MnPtRhTa [I-4m2, tetragonal]; PBEsol+DMFT; computed band gap: 0.00 eV
MgSc2SiN4 [I-42m], on the lattice of MgGa2SiN4; r2SCAN+D3(BJ)-ATM; computed band gap: 2.65 eV
Zr2CO [Pmma, orthorhombic]; HISS+SOC; computed band gap: 0.00 eV
SnIrCa [P4/nmm, tetragonal], under 6 GPa; MS-B86bl; computed band gap: 0.00 eV
cristobalite-type PNO [I212121, orthorhombic]; TASK; computed band gap: 6.81 eV
AlInCdSe3Te [P1, triclinic], +3.6% [100] uniaxial strain, lateral dimensions fixed; HISS; computed band gap: 2.45 eV
MnLiBr4 [I-4, tetragonal]; DD-RSH-CAM; computed band gap: 2.52 eV
InNb2Hf2 [I4/mmm, tetragonal]; HSE12+SOC; computed band gap: 0.00 eV
Nb5TiSb2 [P-4m2, tetragonal]; HSEsol; computed band gap: 0.00 eV
AlIn3S6 [Cm, monoclinic], +2.4% [100]/[010] shear strain; rSCAN (remark: doubtful: the cells may differ in a second way, such as a distortion that only some of them made, so their differences needn't come from the stated change); computed band gap: 1.02 eV
Pb4SiGe3 [P3m1], -2.25% biaxial strain in the (10-10) plane; DFT (r2SCAN); computed band gap: 0.00 eV
AgPtIn2 [P4/mmm, tetragonal]; HISS+SOC; computed band gap: 0.00 eV
RhCsS2 [R-3m, rhombohedral]; hybrid DFT (HSE06); computed band gap: 2.07 eV
GaInSc4N6 [C2/m, monoclinic]; hybrid DFT (HSE06); computed band gap: 2.16 eV
Mg2Nb2Se7 [C2/m]; hybrid DFT (HSE06); computed band gap: 0.72 eV
ZnLiCsF6 [P312, trigonal], +3% [11-20]/[1-100] shear strain; r2SCAN+SOC; computed band gap: 0.00 eV
Cu3Ir [P63/mmc, hexagonal]; hybrid DFT (HSE06); computed band gap: 0.00 eV
PbCsBr3 [R-3c, rhombohedral]; ωB97X; computed band gap: 6.66 eV
Al2In4PAs5 [P3m1, trigonal]; DFT-LDA; computed band gap: 0.23 eV
In2GaAlAs4 [I-42m]; DFT (PBEsol); computed band gap: 0.26 eV
Mn4Pd3Pt [I4/mmm, tetragonal]; hybrid DFT (HSE06); computed band gap: 0.00 eV
H2GaCl5 [P1, triclinic]; HSE06+D3(BJ); computed band gap: 5.87 eV
ScPO4 [Cmmm, orthorhombic], lattice fixed to that of ScSbO4; hybrid DFT (HSE06); computed band gap: 1.79 eV; vs measured: unstrained ScPO4 (I41/amd): optical gap = 7.5 eV (powder, exciton peak in VUV luminescence excitation spectrum)
CdSbAs [P3m1, trigonal]; DFT (r2SCAN); computed band gap: 0.00 eV